[PET-OMat-S+D3(BJ) (machine-learned potential)] InSe3Y (Cm, No. 8): mean atomic volume = 28 Å³ per atom
[DFT-PBEsol] NiPd2Sc6Zn3 (Cmmm, No. 65): mean atomic volume = 17 Å³ per atom
[rMS-RPBEl] CuPdSc2 (P4/mmm, No. 123): mean atomic volume = 18 Å³ per atom
[r2SCAN+D3(BJ)] B8ScV3 (P6/mmm, No. 191): mean atomic volume = 8 Å³ per atom
[LAK] AlIr2NbSr (I-4m2, No. 119): mean atomic volume = 21 Å³ per atom
[DFT-r2SCAN] MgScYAl (F-43m): mean atomic volume = 23 Å³ per atom
[PET-OMat-S (machine-learned potential)] PbGeSi (C2/m): mean atomic volume = 28 Å³ per atom
[optB88-vdW] MoO3-II, +1.5% uniaxial strain along [001]: mean atomic volume = 13 Å³ per atom; vs lab value: unstrained MoO3 (Pnma): volume = 12.68 Å³/atom (diffraction)
[DFT (LDA)] AlNbPd2 (P4/mmm, No. 123): mean atomic volume = 14 Å³ per atom
[r2SCAN+SOC] Cl4InMgTl (Cm, No. 8): mean atomic volume = 27 Å³ per atom
[DFT-r2SCAN] As2C2HfTa3 (P3m1, No. 156): mean atomic volume = 15 Å³ per atom
[AM05] IrRbS2 (P-3m1, No. 164): mean atomic volume = 21 Å³ per atom
[MACE-MPA-0 (machine-learned potential)] MgSbS (Pmn21): mean atomic volume = 23 Å³ per atom
[DFT-HSE06] Al3AsInN3 (R3m, No. 160), +1.5% biaxial strain in the (0001) plane: mean atomic volume = 15 Å³ per atom
[MACE-MPA-0 (machine-learned potential)] LaFeMnSi2 (I-4m2): mean atomic volume = 17 Å³ per atom
[DFT-PBEsol] AuCu (Pmmn, No. 59): mean atomic volume = 14 Å³ per atom; vs lab value: AuCu (P4/mmm): volume = 14.39 Å³/atom (diffraction)
[mBEEF] Y3PdMg2 (P4/mmm): mean atomic volume = 25 Å³ per atom
[DFT-HSE06] CaCo2Si2 (I4/mmm, No. 139), +2% uniaxial strain along [110]: mean atomic volume = 15 Å³ per atom
[r2SCAN+D3(BJ)] Al4N3Sb (Cm, No. 8): mean atomic volume = 15 Å³ per atom
[DFT-PBEsol] PbSe3Te2Zn4 (Cm, No. 8): mean atomic volume = 27 Å³ per atom
[DFT-PBEsol] N5Nb3Ti2 (P-6m2, No. 187): mean atomic volume = 10 Å³ per atom
[SG4] Hg5MgSe4Te2 (P3m1, No. 156), +2% biaxial strain in the (0001) plane: mean atomic volume = 31 Å³ per atom
[DFT-r2SCAN] PbC2N2S2 (C2/c): mean atomic volume = 19 Å³ per atom; vs lab value: volume = 18.62 Å³/atom (diffraction)
[DFT-PBEsol] ordered Sc0.25Ga0.25Al0.5N (R3m, No. 160): mean atomic volume = 12 Å³ per atom